We ran DFT-r2SCAN on BaCaPb (space group Pnma) and found that its a-axis length is 8.951 angstrom, its unit-cell parameter b is 5.356 angstrom, its c is 9.743 angstrom, its density is 5.469 g/cm3, its mean nearest-neighbor separation is 3.394 angstrom and its average distance between Ca and its 4 nearest neighbours is 3.302 angstrom. When Ba2Ag2In (space group Immm) is calculated with DFT-r2SCAN, the a-axis length is 4.944 angstrom, the unit-cell parameter b is 6.329 angstrom, the c is 10.08 angstrom, the density is 6.371 g/cm3, the mean nearest-neighbor separation is 3.162 angstrom and the average distance between Ag and its 10 nearest neighbours is 3.331 angstrom. When CuInO2 (R-3m) is measured, a = 3.292, c = 17.388 Å (diffraction). We ran DFT-HSE06 on delafossite CuInO2 (space group No. 166) and found that its a-axis length is 3.310 angstrom, its c is 17.34 angstrom, its density is 6.368 g/cm3, its mean nearest-neighbor separation is 1.924 angstrom and its average distance between In and its 6 nearest neighbours is 2.182 angstrom. We ran DFT-HSE06 on tetragonal Sr3CaCu2Sb2 (space group No. 115) and found that its a-axis length is 5.495 angstrom, its c is 7.773 angstrom, its density is 4.765 g/cm3, its mean nearest-neighbor separation is 3.344 angstrom and its average distance between Cu and its 14 nearest neighbours is 3.589 angstrom. When LaAuO2 (space group P2/c) is calculated with DFT-HSE06, the a-axis length is 3.920 angstrom, the unit-cell parameter b is 8.384 angstrom, the c is 5.831 angstrom, the density is 8.364 g/cm3, the mean nearest-neighbor separation is 2.223 angstrom and the conventional-cell β is 130.3 deg. We ran DFT-PBEsol on orthorhombic RuNiPt4 (space group No. 38) and found that its a-axis length is 4.475 angstrom, its unit-cell parameter b is 2.706 angstrom, its c is 14.01 angstrom, its density is 18.41 g/cm3, its mean nearest-neighbor separation is 2.668 angstrom and its average distance between Ni and its 12 nearest neighbours is 2.700 angstrom. When a 2D sheet of PbZnSeTe (parallel bilayer, Se-on-Zn stacking) is calculated with HSE06+D3, the a-axis length is 4.268 angstrom, the mean nearest-neighbor separation is 2.683 angstrom, the thickness excluding van der Waals radii is 13.31 angstrom and the centre-to-centre interlayer spacing is 8.331 angstrom. When Ir2Ni4Al2C (space group P4/mmm) is calculated with DFT-r2SCAN, the a-axis length is 3.733 angstrom, the c is 7.556 angstrom, the density is 10.80 g/cm3, the mean nearest-neighbor separation is 2.183 angstrom and the mean shortest distance from Ir to any other atom is 1.969 angstrom. We ran DFT-r2SCAN on SrNiRuGe2 (space group I-4m2) and found that its a-axis length is 4.081 angstrom, its c is 11.17 angstrom, its density is 7.013 g/cm3, its mean nearest-neighbor separation is 2.574 angstrom and its average distance between Ge and its 4 nearest neighbours is 2.401 angstrom. We ran r2SCAN+rVV10 on a 2D sheet of PbAt2 (2L, θ = 0°, At aligned over a deeper At atom) and found that its a-axis length is 4.609 angstrom, its mean nearest-neighbor separation is 3.313 angstrom, its thickness excluding van der Waals radii is 11.21 angstrom and its centre-to-centre interlayer spacing is 7.261 angstrom. In the lab, V2GaC (P63/mmc) shows a = 2.93, c = 12.84 Å (MAX phase) and a density of 6.39 g/cm³ (theoretical density from lattice parameters). When V2GaC MAX phase is calculated with DFT-r2SCAN, the a-axis length is 2.920 angstrom, the c is 12.79 angstrom, the density is 6.457 g/cm3, the mean nearest-neighbor separation is 2.183 angstrom and the average distance between Ga and its 12 nearest neighbours is 2.805 angstrom. When rhombohedral Ni5CuSb2 (space group No. 166) is calculated with DFT-r2SCAN, the a-axis length is 4.163 angstrom, the c is 20.46 angstrom, the density is 9.742 g/cm3, the mean nearest-neighbor separation is 2.536 angstrom and the average distance between Sb and its 8 nearest neighbours is 2.553 angstrom. When Cr3Ge (cubic, Pm-3n) is measured, the density is 7.68 g/cm³ (theoretical). When hexagonal Cr3Ge (space group No. 194) is calculated with DFT-r2SCAN, the a-axis length is 5.138 angstrom, the c is 4.217 angstrom, the density is 7.875 g/cm3, the mean nearest-neighbor separation is 2.459 angstrom and the average distance between Ge and its 12 nearest neighbours is 2.599 angstrom. When a 2D sheet of BSe (2L, θ = 180°, Se atop Se) is calculated with HSE06+D3, the a-axis length is 3.218 angstrom, the mean nearest-neighbor separation is 1.894 angstrom, the thickness excluding van der Waals radii is 11.28 angstrom and the centre-to-centre interlayer spacing is 7.715 angstrom. As measured, CsErS2 (R-3m) has a = 4.039, c = 24.017 Å. We ran DFT-PBEsol on CsErS2 (space group R-3m) and found that its a-axis length is 4.043 angstrom, its c is 23.56 angstrom, its density is 5.443 g/cm3, its mean nearest-neighbor separation is 2.904 angstrom and its average distance between Er and its 6 nearest neighbours is 2.729 angstrom. When rhombohedral Cd4SeTe3 (space group No. 160) is calculated with DFT-PBEsol, the a-axis length is 4.523 angstrom, the c is 44.25 angstrom, the density is 5.791 g/cm3, the mean nearest-neighbor separation is 2.744 angstrom and the average distance between Cd and its 4 nearest neighbours is 2.770 angstrom.